{"formula": "Co3Cu", "sg": "P6_3/mmc, hexagonal", "xc": "AM05", "volume [Å³/atom]": 10.5}
{"formula": "Ge2S3H2", "sg": "R-3, rhombohedral", "xc": "r2SCAN+D3(BJ)", "volume [Å³/atom]": 20.3}
{"formula": "neptunium", "sg": "P4/nmm, tetragonal", "xc": "HSE06", "volume [Å³/atom]": 17.8, "experiment": "Np (Pnma): volume = 19.22 Å³/atom (diffraction)"}
{"formula": "silica", "sg": "I4/m, tetragonal", "xc": "PBEsol", "volume [Å³/atom]": 9.5, "experiment": "SiO2 (P3221): volume = 12.55 Å³/atom (diffraction)"}
{"formula": "Al4InGaP4As2", "sg": "Cm, monoclinic", "case": "+3% strain applied along the [001] axis", "xc": "MACE-MPA-0 (machine-learned potential)", "volume [Å³/atom]": 22.7}
{"formula": "β-mercuric iodide", "xc": "rev-vdW-DF2", "volume [Å³/atom]": 40.0, "experiment": "volume = 40.75 Å³/atom (diffraction)"}
{"formula": "KNiO6I", "sg": "P312, trigonal", "xc": "r2SCAN", "volume [Å³/atom]": 14.3}
{"formula": "double perovskite Ba2CoMoO6", "xc": "PBEsol", "volume [Å³/atom]": 12.7, "experiment": "volume = 13.22 Å³/atom (diffraction)"}